Benchmark for NaBa3Si23 (Pm-3n)

Band gap
- calculated, DFT-r2SCAN: 0.00 eV
- expt.: 0 eV (type I clathrate, a metal, no gap)

Volume
- calculated, DFT-r2SCAN: 20.15 Å³/atom
- expt.: 20.09 Å³/atom (diffraction)